DFT results

crystal  symmetry  system  functional  remark  volume [Å³ per atom]  expt.
monoclinic Ge3Si2C  No. 8  ε_biax = +1% in the (001) plane  PET-OMat-S (machine-learned potential)  -  18  -
pyrochlore Lu2V2O7  -  ferromagnetic order  r2SCAN  -  11  -
rhombohedral Sr3As2 (tristrontium diarsenide)  No. 167  -  optB88-vdW  -  37  -
triclinic C3H6N10O3  No. 1  pressure: 2 GPa  HSE06+D3(BJ)  -  9  C3H6N10O3 (P1) at ambient pressure: volume 9.53 Å³/atom (296 K, diffraction)
orthorhombic In2Ga2As3Sb  No. 42  -  AM05  -  27  -
trigonal Hf2C  No. 164  -  r2SCAN  -  16  -
hexagonal MnFe6Ge6  No. 191  uniaxial [11-20] strain of +1%  PBEsol  -  13  -
elemental bismuth-I  -  -  r2SCAN  -  37  volume 35.07 Å³/atom (78 K, diffraction)
tetragonal YAg2Al2  No. 139  -  LDA  -  19  -
fcc Ar  Fm-3m  -  r2SCAN+D3(BJ)  doubtful  37  -
trigonal Nb2MoReSe8  No. 156  ε_biax = -2% in the (0001) plane  GFN1-xTB (tight binding)  doubtful: it relaxed to a cell whose proportions differ from the given one's by over 8%  18  -
C32H22Br2O2  P-1  at 2 GPa  rVV10  -  9  C32H22Br2O2 (P-1) at ambient pressure: volume 10.48 Å³/atom (153 K, diffraction)
Sc4Ir3RhPt4Zn4  P-43m  -  r2SCAN  -  15  -
ZrGa3  I4/mmm  -  OFR2  -  17  volume 17.21 Å³/atom (diffraction)
monoclinic Ba2BiTaO6  -  uniaxial [010] strain of -3%  PET-OMat-S+D3(BJ) (machine-learned potential)  -  16  -
tetragonal FeCo5Li2  No. 139  -  MACE-MPA-0 (machine-learned potential)  -  12  -
sphalerite (zinc(II) sulfide)  -  -  rVV10  -  20  volume 20.51 Å³/atom (diffraction)
tetragonal TiTe3 (titanium tritelluride)  No. 123  ε_biax = +1% in the (110) plane  PBEsol  -  28  -
RbKCu4Cl4I2  Pm  +3% biaxial strain in the (100) plane  PBEsol  -  26  -
orthorhombic LaHfNO2  No. 51  -  PBEsol  -  14  -
trigonal Mg5HgS4Te2  No. 156  -  HSE06  -  27  -
trigonal Cd2Al3  No. 164  -  PET-OMAD-S (machine-learned potential)  -  21  -
cyclododecasulfur (sulphur)  -  -  r2SCAN+D3(BJ)  -  26  volume 26.05 Å³/atom (diffraction)
Ga2Al2PAs3  P3m1  -  SCAN  -  22  -
ZnHgAs2P2  C2  C2 order with 83% unlike pairs  PBEsol  -  21  -
rhombohedral AgCu  No. 166  uniaxial [0001] strain of +1.5%  r2SCAN  -  15  -
tetragonal Sc5Co4In  No. 123  -  r2SCAN  -  17  -
beta-molybdenum monoboride  -  uniaxial [010] strain of -1.6%  PBEsol  -  10  unstrained MoB (I41/amd): volume 10.23 Å³/atom (diffraction)
orthorhombic C2Cl3N  No. 36  pressure: 3 GPa  HSE06+D3  -  18  -
PdCo3GeSi3  R3  -  MS-B86bl  -  12  -
Au3AlSbBi  P21/m  -  MACE-MPA-0 (machine-learned potential)  -  23  -
trigonal InGa3P2As2  No. 156  -  PBEsol  -  23  -